Simulation summary

As measured, unstrained KCaCO3F (P-6m2) has a volume of 14.32 Å³/atom (293 K, diffraction).
Task: estimate the PET-OMat-S (machine-learned potential) result for KCaCO3F (space group P-6m2) (-3.6% biaxial strain in the (0001) plane).
Answer: volume 14 Å³/atom

Q: What does PET-OMAD-S (machine-learned potential) give for trigonal CsLiSO (space group P3m1, No. 156)?
A: The volume is 24 Å³/atom.

When Fe2PO5 (I41/amd) is measured, the volume is 11.13 Å³/atom (17 K, diffraction).
Task: estimate the SevenNet-l3i5 (machine-learned potential) result for β-Fe2PO5 (space group I41/amd).
Answer: volume 12 Å³/atom

Task: estimate the MACE-MPA-0 (machine-learned potential) result for cubic Co8CN (space group Fm-3m, No. 225).
Answer: volume 10 Å³/atom

Task: estimate the PET-OMAD-S (machine-learned potential) result for trigonal Cd2ZnSe3 (space group P3m1, No. 156).
Answer: volume 26 Å³/atom

Experimentally, unstrained ZnSe (F-43m) has a volume of 22.76 Å³/atom (diffraction).
Task: estimate the PBE result for zinc(II) selenide (-1% uniaxial deformation along [111]).
Answer: volume 24 Å³/atom

Task: estimate the PBEsol result for hexagonal Y2InGaO6 (space group P-6m2, No. 187).
Answer: volume 13 Å³/atom

Task: estimate the PET-OMat-S (machine-learned potential) result for triclinic PtSi3P2 (space group P1, No. 1).
Answer: volume 17 Å³/atom

Q: What does PW91 give for hexagonal Si4C3Ge (space group P63mc, No. 186) (-4.5% uniaxial deformation along [0001])?
A: The volume is 12 Å³/atom.

Task: estimate the PBEsol result for trigonal germanium(IV) nitride (space group P31c, No. 159).
Answer: volume 12 Å³/atom

Q: What does PBE give for orthorhombic K5LiS6 (space group Amm2, No. 38)?
A: The volume is 30 Å³/atom.

In the lab, unstrained MnNi (P4/mmm) shows a volume of 11.89 Å³/atom (diffraction).
Q: What does PET-OMat-S (machine-learned potential) give for orthorhombic MnNi (space group Amm2, No. 38) (+2% uniaxial deformation along [010])?
A: The volume is 11 Å³/atom.

Measurements on Y2Si2O7 (C2/m) find a volume of 12.92 Å³/atom (280 K, diffraction).
Q: What does PET-MAD-S 1.6 (machine-learned potential) give for thortveitite-type YDS?
A: The volume is 13 Å³/atom.

Experimentally, Ti (Im-3m) at ambient pressure has a volume of 17.68 Å³/atom (298 K, diffraction).
Task: estimate the PBE result for bcc titanium (under 20 GPa).
Answer: volume 15 Å³/atom

Task: estimate the PBE result for orthorhombic ordered Si0.5Sn0.5 (space group Pmma, No. 51) (-1% uniaxial deformation along [010]).
Answer: volume 27 Å³/atom

Q: What does r²SCAN give for hexagonal Be3Sn (space group P-6m2, No. 187)?
A: The volume is 14 Å³/atom.

Measurements on TaSi2 (P6422) find a volume of 14.47 Å³/atom (diffraction).
Q: What does PBEsol give for C40 tantalum disilicide?
A: The volume is 14 Å³/atom.

Q: What does PBE+U give for tetragonal GdRu4In2Sn4 (space group I-42m, No. 121)?
A: The volume is 22 Å³/atom.

Task: estimate the PBEsol result for trigonal Sn3SiGe5C9 (space group P31m, No. 157) ((0001) plane strained biaxially by +2%).
Answer: volume 13 Å³/atom

Task: estimate the PET-OMAD-S (machine-learned potential) result for monoclinic ordered Sn0.125Si0.875 (space group Cm, No. 8).
Answer: volume 22 Å³/atom

Q: What does SevenNet-l3i5 (machine-learned potential) give for tetragonal ordered Mg0.5Zn0.5O (space group P4/mmm, No. 123)?
A: The volume is 10 Å³/atom.

Task: estimate the PET-OMat-S (machine-learned potential) result for monoclinic Si8C7Ge (space group Pm, No. 6) ((100) plane strained biaxially by +1%).
Answer: volume 12 Å³/atom

In the lab, SnO2 (P42/mnm) at ambient pressure shows a volume of 11.97 Å³/atom (diffraction).
Task: estimate the WC result for anatase-type stannic oxide (under 9 GPa).
Answer: volume 14 Å³/atom

Task: estimate the PBE+D3 result for monoclinic SnGeS2Te2 (space group Pm, No. 6) (under 1.5 GPa).
Answer: volume 25 Å³/atom